Simulation summary

crystal  symmetry  case  functional  remark  result  experimental value
Li3ZrZn4  #122  -  DFT (r2SCAN)  -  ρ 5.17 g/cm^3; energy above the convex hull of competing phases 59 meV/atom; cohesive energy 2.23 eV/atom; DOS at the Fermi level 0.44 per eV per atom  -
niobium sesquioxide  #15  -  DFT (r2SCAN)  -  V/N 11.6 Å^3/atom  -
NaCd3SeI5  Cm  -  hybrid DFT (HSE06)  -  heat of formation -0.84 eV/atom  -
Li2MnReO6  #146  -  DFT (r2SCAN)  the magnetic order is undecided  maximum local moment m_max 3.82 μB; Js 0.12 T; energy advantage of parallel spin alignment over the best alternative arrangement -74.1 meV per magnetic atom  -
LuBS3  #167  no spin  DFT (r2SCAN)  -  calculated bandgap 2.57 eV  -
RbC3F  #166  -  r²SCAN+rVV10  -  net spin moment 0.00 Bohr magnetons per atom  -
CaFeSi2O6 hedenbergite  -  -  PBEsol+DMFT at 600 K, paramagnetic  -  maximum instantaneous local moment along a single axis (DMFT) 3.88 μB; maximum single-axis long-lived local moment of the paramagnetic phase from DMFT 3.9 μB; DMFT band gap in the paramagnetic phase 3.5 eV  -
K2UO4  I4/mmm  -  DFT (PBE)  -  V/N 18.3 Å^3/atom  volume = 17.62 Å³/atom (diffraction)
K2CuNbSe4  #70  -  DFT (r2SCAN)  -  V/N 29.5 Å^3/atom  -
LiAlC  #62  -  hybrid DFT (HSE06)  -  calculated minimum direct band gap 1.65 eV; ρ 2.56 g/cm^3; energy above the convex hull of competing phases -45 meV/atom  -
PdSeS  #14  -  vdW-DF3-opt2  -  net spin moment 0.00 Bohr magnetons per atom  -
YbOCl  P213  -  r²SCAN+rVV10  -  heat of formation -3.03 eV/atom  YbOCl (R-3m): formation enthalpy = -954.6 kJ/mol (powder, 298 K, oxide melt drop solution calorimetry)
SrLaFeO4  #107  -  DFT (r2SCAN)  -  maximum local moment m_max 3.71 μB; Js 0.00 T; energy advantage of parallel spin alignment over the best alternative arrangement -249 meV per magnetic atom  SrLaFeO4 (K2NiF4 type, I4/mmm): ordered moment = 4.96 μB (single crystal, for Fe)
ScRh2Sb  Fm-3m  -  DFT (r2SCAN)  -  ρ 9.36 g/cm^3; cohesive energy 5.19 eV/atom; DOS at the Fermi level 0.922 per eV per atom  -
caesium hexafluoroarsenate  #166  -  hybrid DFT (HSE06)  -  calculated minimum direct band gap 8.24 eV  -
ZrNBr  Pmmn  -  r²SCAN+D3  -  net spin moment 0.00 Bohr magnetons per atom  -
Ni2CrO5  #141  -  DFT (r2SCAN)  -  V/N 11.3 Å^3/atom  -
Gd2NiAs2  #194  -  DFT (r2SCAN)  the magnetic order is undecided  net spin moment 0.00 Bohr magnetons per atom  -
trisodium niobate  #215  -  DFT (r2SCAN)  -  net spin moment 0.00 Bohr magnetons per atom  -
rock-salt cobalt monoxide  -  -  r²SCAN+rVV10  -  V/N 9.4 Å^3/atom  volume = 9.68 Å³/atom (diffraction)
MgMnVTe3  #188  -  r²SCAN+rVV10  -  calculated bandgap 0.92 eV  -
PaTiN3  Pnma  -  hybrid DFT (HSE06)  -  calculated minimum direct band gap 1.06 eV  -
CeZn6Al3  #191  -  DFT (r2SCAN)  -  net spin moment 0.00 Bohr magnetons per atom  -
TlPbCl3  Cmcm  -  DD-RSH-CAM with spin-orbit coupling  -  calculated bandgap 3.98 eV  -
Lu2MgO4  Fd-3m  -  r²SCANh  -  net spin moment 0.00 Bohr magnetons per atom  -
LiSb  #14  -  DFT (PBE)  -  net spin moment 0.00 Bohr magnetons per atom  -
CuCrTe2  #160  -  DFT (r2SCAN)  -  heat of formation -0.30 eV/atom  -
trimanganese silicide  #194  -  DFT (r2SCAN)  -  ρ 6.36 g/cm^3; cohesive energy 3.80 eV/atom; DOS at the Fermi level 0.49 per eV per atom  Mn3Si (β): density = 6.6 g/cm³ (phase stable above 600°, X-ray)
cubic perovskite potassium trifluoronickelate  -  -  r²SCAN linear response  -  magnon bandwidth from linear-response theory 112 meV; Weiss constant θ from linear-response Jij -414 K; magnon velocity from linear response 39.2 km s⁻¹  Curie-Weiss temperature = -851 K (fit above 650 K)
CaAlSiH  P3m1  -  hybrid DFT (HSE06)  -  calculated bandgap 0.86 eV  -
KHg3  #225  no spin  DFT (r2SCAN)  -  V/N 29.5 Å^3/atom  -
Cs2PbF6  #164  -  G0W0 with spin-orbit coupling  -  calculated bandgap 7.46 eV  -